## tetragonal Cu5AgSi (P4/mmm), at the lattice parameters of Pd5AgSi
DFT (LDA) results
density of states within about 0.2 eV of the Fermi energy: 0.396 states/eV per atom

## hexagonal La2PdAgGe2 (P-6m2)
hybrid DFT (HSE06) results
density of states within about 0.2 eV of the Fermi energy: 0.349 states/eV per atom

## rock salt ZrN
TM results
density of states within about 0.2 eV of the Fermi energy: 0.333 states/eV per atom
⟨v_F⟩: 10.15 10⁵ m/s
unscreened plasma energy averaged over polarisation directions: 8.746 eV
ρ_0λ averaged over transport directions: 6.718 10⁻¹⁶ Ω m²
expt.: ZrN (Fm-3m): plasma energy = 7.35 eV (film, 295 K, Drude-Lorentz fit to published optical spectra)

## Hf2Mn (I4/mmm), on the lattice of Ta2Mn
r2SCAN+rVV10 results
density of states within about 0.2 eV of the Fermi energy: 0.991 states/eV per atom
⟨v_F⟩: 3.374 10⁵ m/s

## orthorhombic WTaAl2 (Cmmm), at the lattice parameters of TiTaAl2
DFT (r2SCAN) results
density of states within about 0.2 eV of the Fermi energy: 0.567 states/eV per atom
⟨v_F⟩: 5.849 10⁵ m/s

## L12 Pd3Au (Pm-3m)
DFT (LDA) results
density of states within about 0.2 eV of the Fermi energy: 1.383 states/eV per atom

## Ta2FeCoNi4 (Cmmm)
DFT (r2SCAN) results
density of states within about 0.2 eV of the Fermi energy: 0.601 states/eV per atom
DOS spin polarization near E_F: -51.52 %
maximum atom-resolved spin moment: 2.171 μ_B

## Nb3IrRu2 (P4/mmm)
DFT (r2SCAN) results
density of states within about 0.2 eV of the Fermi energy: 0.774 states/eV per atom

## cubic Sn3InO (Pm-3m), -1% biaxial strain parallel to (001)
GAM results
density of states within about 0.2 eV of the Fermi energy: 0.401 states/eV per atom
E_strain: 1.953 meV per atom
mean in-plane stress σ_∥ (positive = tensile): -1.062 GPa

## rhombohedral CoPt2Al4 (R-3m), +2.4% (0001) biaxial strain, out-of-plane dimension fixed
DFT (LDA) results
density of states within about 0.2 eV of the Fermi energy: 0.213 states/eV per atom

## trigonal NbW3Mo2C3 (P3m1)
r2SCAN-L results
density of states within about 0.2 eV of the Fermi energy: 0.472 states/eV per atom

## monoclinic AgMgBi (C2/m)
DFT-PBEsol results
density of states within about 0.2 eV of the Fermi energy: 0.180 states/eV per atom
Voigt–Reuss–Hill shear modulus: 15.54 GPa
Young's modulus (Voigt–Reuss–Hill average): 42.15 GPa
Poisson's ratio (Hill): 0.356
longitudinal wave speed c_L in a polycrystal: 2.962 km/s
transverse elastic wave velocity in the polycrystal: 1.399 km/s

## orthorhombic Mg2ZnGa5 (Cmmm)
HISS+SOC results
density of states within about 0.2 eV of the Fermi energy: 0.313 states/eV per atom

## tetragonal Y3ZnAl2 (P4/mmm), at the lattice parameters of Sc3ZnAl2
AM05 results
density of states within about 0.2 eV of the Fermi energy: 0.476 states/eV per atom

## ScGaAl (P-6m2)
MS1 results
density of states within about 0.2 eV of the Fermi energy: 0.369 states/eV per atom
⟨v_F⟩: 5.844 10⁵ m/s

## orthorhombic SrPtNi (Imma)
DFT (LDA) results
density of states within about 0.2 eV of the Fermi energy: 0.815 states/eV per atom